| Compound | Space group | measured | Theory | Remark | Result |
|---|---|---|---|---|---|
| trigonal Al2ScGa3N6 | #157 | - | DFT-PBE | - | mean high-frequency relative permittivity 5.662; zero-frequency electronic refractive index (directional average) 2.380 |
| vacancy-ordered double perovskite PtRb2Cl6 | - | refractive index 1.817 (powder, at 589 nm, grain immersion in white light) | DFT-PBEsol | - | mean high-frequency relative permittivity 3.091; zero-frequency electronic refractive index (directional average) 1.758; optical anisotropy Δn (ne − no) 0.000 |
| zincblende ZnS | #216 | electronic permittivity 5.13 | DFT-PBEsol | - | mean high-frequency relative permittivity 6.068 |
| ilmenite NaSbO3 | - | refractive index 1.75 (powder, commercial grade, about 95% pure), size of the birefringence 0.21 (at 589 nm, optically negative, rotary compensator) | DFT-PBEsol | - | mean high-frequency relative permittivity 3.307; zero-frequency electronic refractive index (directional average) 1.819; optical anisotropy Δn (ne − no) -0.226 |
| tetragonal Sn4KCsCl10 | #97 | - | DFT-PBE | - | mean high-frequency relative permittivity 3.745; zero-frequency electronic refractive index (directional average) 1.935; optical anisotropy Δn (ne − no) -0.274 |
| TiSnGeSiO8 | P1 | - | DFT-PBEsol | - | mean high-frequency relative permittivity 2.787; zero-frequency electronic refractive index (directional average) 1.669 |
| tetragonal ZnSr2N2 | #139 | - | DFT-PBEsol | doubtful | mean high-frequency relative permittivity 6.459; zero-frequency electronic refractive index (directional average) 2.542 |
| cubic ZrSi2N4 | #227 | - | DFT-PBEsol | - | mean high-frequency relative permittivity 7.586; zero-frequency electronic refractive index (directional average) 2.754; optical anisotropy Δn (ne − no) 0.000 |